DFT results

Crystal & Space group & Case & Theory & Remark & Result & experiment \\
\hline
MoSi2C3 & P63mc & - & MS-PBEl & - & mean atomic volume 11 Å3/atom & - \\
Mg₂GaSi & Amm2 & - & r²SCAN & - & mean atomic volume 19 Å3/atom & - \\
MgLaZn₂Ge₂ & P-3m1 & - & r²SCAN & - & electron-phonon resistivity at 300 K 25 μΩ-cm & - \\
Mg₂ZrIn & P4/mmm & - & r²SCAN & - & D_calc 4.764 g/cc; average nearest-neighbour interatomic distance 3.096 Å; lattice parameter a 3.249 Å; average distance from the Mg site to its 12 nearest neighbors 3.159 Å & - \\
W₃N & P6₃22 & on the lattice of Ti3N & BEEF-vdW & - & calculated band gap 0.0 eV & - \\
CaCd2ZnTe4 & I-4 & - & GGA-PBEsol & - & lowest zone-center optical phonon frequency (negative if imaginary) 33.80 cm^-1 & - \\
rutile vanadium dioxide & - & +1.5% biaxial strain in the (110) plane & r2SCAN+SOC & - & net spin moment 0.3 Bohr magnetons per atom & - \\
Y₄AgZn & P4/mmm & - & r²SCAN & - & ρλ along the c-axis 26.03 10⁻¹⁶ Ω m² & - \\
SnPb₆S₃Te₄ & Cm & - & GGA-PBEsol & doubtful: a label or description may not fit the structure that was computed & first-shell ⟨d⟩ at the Pb site 2.978 Å & - \\
SrRh2B2N & I4/mmm & - & optPBE-vdW & - & mean atomic volume 13 Å3/atom & - \\
iron tetraphosphide & C222₁ & - & HSE & without LO-TO splitting & highest Γ-point phonon frequency 545 cm^-1 & - \\
B₂AsN & P-4m2 & - & MACE-MPA-0 (machine-learned potential) & doubtful: it relaxed to a cell whose proportions differ from the given one's by over 8% & mean atomic volume 10 Å3/atom & - \\
Rh₅Sn & Cmmm & - & HISS & - & density of states within about 0.4 eV of the Fermi energy 0.651 states/eV per atom & - \\
Rb₂MnCl₄Br₂ & I4/mmm & on the lattice of K2MnCl4Br2 & MN15-L & - & net spin moment 0.3 Bohr magnetons per atom & - \\
NiRhF₆ & R-3 & -1.2% biaxial strain in the (0001) plane & sX-LDA & - & calculated band gap 2.7 eV & - \\
Ti₃Te₅Se & R3 & - & rVV10 & - & mean atomic volume 27 Å3/atom & - \\
NiAs-type PtSn & P6₃/mmc & - & WC & - & lowest zone-center optical phonon frequency (negative if imaginary) 73.38 cm^-1 & - \\
In2B4As3Sb3 & P3m1 & - & PET-MAD-S 1.6 (machine-learned potential) & - & VRH shear modulus G 46.78 GPa; modulus of elasticity (Hill average) 117.8 GPa; elastic stiffness coefficient c11 144.9 GPa; elastic stiffness coefficient c12 38.76 GPa; elastic stiffness coefficient c13 43.50 GPa; elastic stiffness coefficient c33 201.1 GPa & - \\
Ba₂Sb₂O₂Te₃ & C2/m & - & r²SCAN & - & average distance from Sb to the nearest atom 1.971 Å & - \\
NaBa₂AgBr₆ & R3 & at 0.5 GPa & DD-r2SCANH & - & calculated lowest direct band-gap energy E_dir 5.882 eV & - \\
Hf2CrIn & P4/mmm & - & HSE03+SOC & without LO-TO splitting & highest Γ-point phonon frequency 232 cm^-1 & - \\
CsRb₂BiF₆ & R3 & - & HSEsol & - & calculated band gap 6.2 eV & - \\
Na2LiSb & F-43m & - & GGA-PBEsol & - & mean atomic volume 23 Å3/atom & - \\
WCo₂ & Cmcm & - & r²SCAN & - & mean atomic volume 12 Å3/atom & - \\
zirconium trisulfide & P2₁/m & -2% uniaxial strain along [100] & HSE06+D3 & - & calculated band gap 2.0 eV & unstrained ZrS3 (P21/m): band gap 1.91 eV \\
Fr2KAsH2F4 & I4/mmm & - & HSE & - & elastic-constant Debye temperature TD 202.5 K & - \\
ZrFeIrIn & F-43m & on the lattice of TiFeIrIn & r²SCAN & - & density of states within about 0.2 eV of the Fermi energy 0.117 states/eV per atom; largest local magnetic moment (spin contribution) 0.000 μB & - \\
Hg₄S₃Se & I4/mmm & on the lattice of Cd4S3Se & HSE & - & density of states within about 0.2 eV of the Fermi energy 0.341 states/eV per atom & - \\
ZrTi₂GeO₈ & I-4 & on the lattice of Hf2ZrGeO8 & r²SCAN & - & lowest zone-center optical phonon frequency (negative if imaginary) 82.24 cm^-1 & - \\
SbB₄P₃As₂ & R3m & at 6 GPa & GGA-PBEsol & without LO-TO splitting & highest Γ-point phonon frequency 796 cm^-1 & - \\
CaGaAsO & P63mc & - & HSE & - & mean atomic volume 19 Å3/atom & - \\
HfTiAg₂ & P4mm & - & MACE-MPA-0 (machine-learned potential) & - & formation enthalpy -0.1 eV per atom & - \\